Simulation summary

orthorhombic Al2 Ni1 Pt1 (Pmn2₁, No. 31), -4.5% strain along [010], no Poisson relaxation / PET-MAD-S 1.6 (machine-learned potential) / energy relative to the unstrained cell 14.35 meV/atom / uniaxial stress, positive in tension -7.066 GPa
w-aluminum nitride, under biaxial strain of +1% in the (101̄0) plane / DFT (PBE) / lowest optical phonon at the zone centre (negative if imaginary) 234.0 cm⁻¹ / mean electronic relative permittivity 4.575; vs experiment: unstrained AlN (P63mc): electronic permittivity = 4.6
rock-salt GeC (Fm-3m), +3% biaxial strain in the (001) plane / WC / theoretical band gap 0.00 eV
monoclinic Ge1 Pt1 Ru1 Si1 (P2₁, No. 4), under biaxial strain of -1.5% in the (010) plane / DFT (PBE) / lattice constant a 4.792 Å / lattice constant b 4.925 Å / lattice constant c 4.818 Å / density 11.59 g/cm³ / mean distance to the nearest neighbour 2.516 Å / shortest distance from Pt to its first shell of neighbours 2.501 Å
monoclinic Ni3 O8 Zr2 (C2/c, No. 15) / PBE+U / energy of formation -2.27 eV/atom
cubic Co1 Cr1 Cu1 Pb1 (F4̄3m, No. 216) / MACE-MPA-0 (machine-learned potential) / shear modulus (Hill average) 19.42 GPa / Young's modulus (Hill average) 54.93 GPa / elastic constant C11 109.1 GPa / elastic constant C12 105.9 GPa / elastic constant C44 57.10 GPa / Poisson's ratio (Hill average) 0.414
fcc elemental silver / rVV10 / volume 18.2 Å³/atom; vs experiment: volume = 17.05 Å³/atom (293 K, diffraction)
trigonal Hg3 S1 Se2 (P3̄m1, No. 164) / DFT (PBEsol) / energy of formation -0.08 eV/atom
cubic InF (indium monofluoride) (Fm3̄m, No. 225) / HSE06 hybrid DFT / theoretical band gap 1.46 eV
tetragonal Ag1 Cu2 I3 (I4̄m2, No. 119) / DFT (PBEsol) / lattice constant a 4.268 Å / lattice constant c 18.66 Å / density 6.016 g/cm³ / mean distance to the nearest neighbour 2.610 Å
monoclinic C2 Nb2 Ta1 V1 (Cm, No. 8), uniaxially strained by +1.2% along [100] / SCAN / density of states within about 0.2 eV of the Fermi level 0.316 states/eV per atom
monoclinic Hf1 Lu4 O4 Se4 (C2/m, No. 12) / r2SCAN meta-GGA / theoretical smallest direct gap 1.341 eV
orthorhombic Ag1 Au1 S1 (Fddd, No. 70), under biaxial strain of -2.4% in the (001) plane / DFT (PBEsol) / volume 20.1 Å³/atom
hexagonal Co1 Cu1 (P6̄m2, No. 187) / RPBE / volume 11.9 Å³/atom
orthorhombic Ga1 S4 V1 (Cmmm, No. 65) / PET-MAD-S 1.6 (machine-learned potential) / volume 18.9 Å³/atom
rutile germania / DFT (PBE) / energy of formation -1.47 eV/atom; vs experiment: formation enthalpy = -580.2 kJ/mol (crII, 298.15 K)